BaMgZn2Ga2 in P-3m1 / r²SCAN+SOC / enthalpy of formation: -0.34 eV atom⁻¹
Na2LiAgAu2C6 in C2 / HSE06 / enthalpy of formation: 0.28 eV atom⁻¹
Ti2InN in R3m / optB88-vdW (remark: doubtful: it includes the strain energy of another functional's geometry) / enthalpy of formation: -1.15 eV atom⁻¹
MgAu2ZnSn in P3m1 / r²SCAN+SOC / enthalpy of formation: -0.30 eV atom⁻¹
InS in R-3m / rev-vdW-DF2 / enthalpy of formation: -0.60 eV atom⁻¹; vs experiment: InS (Pnnm): formation enthalpy -133.9 kJ/mol (298 K)
InGaS2 in I4/mcm / PET-OMat-S (machine-learned potential) / enthalpy of formation: -0.58 eV atom⁻¹
Au2ZnGa2 in P-3m1 / HSE06 / enthalpy of formation: -0.20 eV atom⁻¹
HgPb3S3Se in Pmmm / HSE06 / enthalpy of formation: -0.41 eV atom⁻¹
Mg2Hg2S3Te in Cmmm / PET-OMat-S (machine-learned potential) / enthalpy of formation: -0.54 eV atom⁻¹
MgGeN2 in R3m / rev-vdW-DF2 / enthalpy of formation: -0.52 eV atom⁻¹
CrNiSe2 in P-31m / BLYP (remark: not the ground state; doubtful: it includes the strain energy of another functional's geometry) / enthalpy of formation: -0.16 eV atom⁻¹
LaY2NC2 in P-3m1 / PBEsol / enthalpy of formation: -0.41 eV atom⁻¹
Zn2Sn2Bi3As in C2 / PET-OMAD-S (machine-learned potential) / enthalpy of formation: 0.05 eV atom⁻¹
SnPtO4 in Cmmm / MACE-MPA-0 (machine-learned potential) / enthalpy of formation: -1.19 eV atom⁻¹
Ni3FeAl4 in P4/mmm / HSE06 / enthalpy of formation: -0.50 eV atom⁻¹
NaAgCdSnO4 in I-4 / SevenNet-l3i5 (machine-learned potential) / enthalpy of formation: -1.12 eV atom⁻¹
Cd3Zn3SeOTe4 in Cm / r²SCAN+D3(BJ) (remark: doubtful: it includes the strain energy of another functional's geometry) / enthalpy of formation: -0.53 eV atom⁻¹
ScAu4 in I4/m / r2SCAN / enthalpy of formation: -0.59 eV atom⁻¹; vs experiment: formation enthalpy -286.5 kJ/mol (high-temperature direct synthesis calorimetry)
KNa5H4F2 in Cmmm / r2SCAN / enthalpy of formation: -1.13 eV atom⁻¹
BaLuTe2 in P4/mmm / r2SCAN / enthalpy of formation: -1.44 eV atom⁻¹
LiMgAlO3 in Imm2 / r2SCAN / enthalpy of formation: -2.99 eV atom⁻¹
EuIrCuZn in R3m / r2SCAN / enthalpy of formation: -0.31 eV atom⁻¹
Cu2HfBr6 in R-3 / optB88-vdW / enthalpy of formation: -1.17 eV atom⁻¹
Ti2Rh2AsP in P-4m2 / MS2 (remark: doubtful: it includes the strain energy of another functional's geometry) / enthalpy of formation: -0.90 eV atom⁻¹